Computed values

- clinopyroxene CaFeSi2O6, FM spin arrangement: DFT-HSE06 calculated band gap 3.59 eV
- Ag5SbO4S (No. 129): DFT-PBEsol calculated band gap 0.00 eV
- CsAgS3 (C2/c), +2% biaxial strain in the (001) plane, other dimensions held: DFT (LDA) calculated band gap 1.44 eV
- Hf4SnS7Se3 (No. 156): B1WC calculated band gap 1.33 eV
- GePbC (No. 109): DFT-HSE06 calculated band gap 0.00 eV
- CrRh5 (No. 123), +2.4% strain applied along the [100] axis: r2SCAN+rVV10 calculated band gap 0.00 eV
- tetragonal BiOBr (P4/nmm): DFT (LDA) calculated band gap 2.11 eV; vs observed: band gap = 2.87 eV
- AuSnBi (No. 156): DFT-r2SCAN calculated band gap 0.00 eV
- Co3Ni4Pt (P2/m): GAM calculated band gap 0.00 eV
- zinc blende NbN, at 1.5 GPa: DFT-HSE06 calculated band gap 0.00 eV; vs observed: NbN (Fm-3m) at ambient pressure: band gap = 0 eV (a metal, no gap)
- LaHgGa2Al4 (No. 123): HSE12s calculated band gap 0.00 eV
- C26H10N4O4 (No. 2): HISS+SOC calculated band gap 0.73 eV